Within DFT (LDA), a sheet of alpha-SnSe in Pnma (2 layers) is found to have an ionization energy of 4.61 eV. As measured, SnSe (orthorhombic (GeS-type, Pnma)) has an ionisation energy of 4.92 eV ((100) face, XPS secondary cut-off).
the (11$\bar{2}$0) TaNbCN surface in P3m1 (slab thickness = 4.5 Å) was studied in DFT-PBE, where its work function equals 4.08 eV.